Computed values

When the protonolysis reaction Al(CH3)2Cl(g) + CH3OH(g) → Al(CH3O)(CH3)2(g) + HCl(g) is calculated with collision-limit rate theory on ωB97M-V//ωB97X-D3(BJ) (remark: this method missed its lab check on rates; no saddle was found, and the real rate may be far lower), the log10 k∞ at 100 °C (upper limit, k∞ in cm³ molecule⁻¹ s⁻¹) is -14.1, the log10 k∞ at 200 °C (upper limit, k∞ in cm³ molecule⁻¹ s⁻¹) is -13.3, the log10 k∞ at 300 °C (upper limit, k∞ in cm³ molecule⁻¹ s⁻¹) is -12.7 and the log10 k∞ at 400 °C (upper limit, k∞ in cm³ molecule⁻¹ s⁻¹) is -12.3. When the reaction Al-O + H2S → Al-SH + H-O of one molecule with one Al-O bond in amorphous Al2O3 (at one 1.77 Å bond picked for a low transition state, with the attacked Al bonded to 4 O, and the leaving O to 3 Al at angles of 91° and 138° to the bond) is calculated with r²SCAN on r²SCAN+rVV10 geometries (remark: barely checked against measurements; a learned potential made the glass; other bonds change too; probably about 0.2 eV too low, to judge by coupled cluster on molecules; the search is unsure in glasses with a metal; the attacked bond doesn't fully break), the TS energy (relative to the isolated molecule and bare glass) is 1.25 eV and the barrier height from the molecule's lowest-energy configuration adjacent to the bond is 0.36 eV. We ran scalar-relativistic CCSD(T) on an isolated neutral Al–P atom pair (head-on impact, CM-frame energies, lowest electronic state obtained) (remark: not checked against measurements) and found that its minimum interatomic separation R_min in a collision at 1 eV is 1.684 Å, its minimum interatomic separation R_min in a collision at 3 eV is 1.587 Å, its minimum interatomic separation R_min in a collision at 10 eV is 1.399 Å, its minimum interatomic separation R_min in a collision at 30 eV is 1.144 Å, its minimum interatomic separation R_min in a collision at 100 eV is 0.833 Å and its minimum interatomic separation R_min in a collision at 300 eV is 0.605 Å. When the gas-phase reaction Hf(N(CH3)2)4 + cyclo[NHSiH2NHSiH2] → Hf(cyclo[NSiH2NHSiH2])(N(CH3)2)3 + HN(CH3)2 (second reactant: a molecular model of a silazane ring of two Si; surface modeled: silicon nitride) is calculated with ωB97M-V//ωB97X-D3(BJ) (remark: not checked against measurements; a structure keeps a stray imaginary mode), the ΔH‡ (298 K, singlet path, vs. separated reactants) is -10.2 kJ/mol. We ran r2SCAN on fcc Cu(111) with a flat, clean surface (primitive surface cell) and found that its outermost interlayer spacing change (+ expansion, − contraction) is -1.1 %. When an isolated neutral Li–Na atom pair (lowest-energy state found, with respect to the isolated atoms) is calculated with scalar-relativistic ωB97M-V (remark: not checked against measurements), the interaction energy ΔE_int at 0.6 Å is 78.33 eV, the interaction energy ΔE_int at 0.7 Å is 47.23 eV, the interaction energy ΔE_int at 0.8 Å is 28.90 eV, the interaction energy ΔE_int at 0.9 Å is 18.12 eV, the interaction energy ΔE_int at 1 Å is 11.73 eV and the interaction energy ΔE_int at 1.1 Å is 7.884 eV. We ran r2SCAN on an H atom (neighbours Zn at 1.70 Å (which has 3 O), In at 1.91 Å (5 O); nearest O at 2.71 and 2.74 Å) at an O vacancy holding one H (charge -1; as H on metal; the missing O was bonded to 1 In, 1 Ga and 1 Zn; nearest metals Zn at 2.0 Å, In at 2.1 Å, Ga at 2.2 Å, Ga at 2.6 Å and Ga at 2.9 Å) in amorphous InGaZnO4 (remark: such values missed their lab check, which had only other elements; a learned potential made the glass; it may ionize in a larger cell; metals trap two of the electrons, and in HSE06 such forms are almost never as stable as charge +1) and found that its C_Q(²H) is 0.065 MHz and its electric field gradient asymmetry parameter is 0.19. We ran HSE06 + Boltzmann transport with a constant relaxation time on Au2InY2 (#127) (r2SCAN-relaxed structure) (remark: the same calculation in r2SCAN missed its lab check on Hall coefficients for a constant mean free path; the mean Hall coefficient's sign depends on the scattering that is assumed; so anisotropic that a polycrystal's value can lie far from the mean) and found that its ordinary RH at 295 K (H ∥ a, low-field limit, negative if electron-like) is -1.04 ×10⁻¹⁰ m³/C, its ordinary Hall resistivity per unit field ρH/B at 295 K for weak B along c (negative for electron-like conduction) is -3.77 ×10⁻¹⁰ m³/C and its ordinary Hall coefficient R0 in the weak-field limit at 295 K, averaged over directions (negative for electron-like carriers) is -1.95 ×10⁻¹⁰ m³/C. We ran ωB97M-V//r²SCAN+rVV10 on an inhibitor layer of butyltrihydroxysilane (bound by Si(nBu)(OH)3 + H* → SiC4H11O2* + H2O) on amorphous SiO2 with 4.1 OH per nm² (1.45 nm² cell) (remark: r2SCAN+rVV10 missed its lab check on layers' densities and losses; one patch of a glass that a learned potential made; the slab has a lower form) and found that its differential adsorption reaction energy per molecule, 0 → 0.7 molecules/nm² (negative = exothermic) is -1.03 eV, its differential adsorption reaction energy per molecule, 0.7 → 1.4 molecules/nm² (negative = exothermic) is -0.83 eV, its differential adsorption reaction energy per molecule, 1.4 → 2.1 molecules/nm² (negative = exothermic) is -0.87 eV, its differential adsorption reaction energy per molecule, 2.1 → 2.8 molecules/nm² (negative = exothermic) is -0.83 eV and its differential adsorption reaction energy per molecule, 2.8 → 3.4 molecules/nm² (negative = exothermic) is -0.48 eV. In experiments on Al3Ge2NiY3 (P-62m), a = 6.948, c = 4.157 Å (diffraction). We ran r2SCAN on Al3Ge2NiY3 (#189) and found that its lattice parameter along the a axis is 6.937 Å and its lattice parameter c is 4.162 Å. When Rh on Si's site in 4H-SiC (P63mc) (in its lowest form at each charge) is calculated with r2SCAN (remark: not checked against measurements), the charge-state +1 relaxation volume, Fermi level pinned to the valence band edge is 4.5 Å3, the relaxation volume in charge state +1 with the Fermi level at the conduction band minimum is 4.8 Å3, the strain derivative of the defect formation energy, dE_f/dε, for biaxial tension in the (001) plane, q = +1, EF at the VBM is -146 meV/% and the rate of change of formation energy with axial tensile strain, stress applied along [100] only, charge +1, electron chemical potential at the valence band maximum is -59 meV/%. When an MFM capacitor of o-phase (Pca21) Hf0.5Zr0.5O2 (001) with its NbN(001) top and bottom electrodes shorted (8 cation planes thick, ordered alloy, rock-salt NbN strained to fit the film, abrupt single-domain model, polarization counted from cubic fluorite, planes counted from the interface that the polarization points away from) is calculated with r²SCAN+rVV10 (remark: not checked against measurements; the electrode is strained by up to 6.6%; the film became distorted at an interface), the Fermi-level density of states of cation layer 7 is 0.0089 per eV per cation and the Fermi-level density of states of cation layer 8 is 0.097 per eV per cation.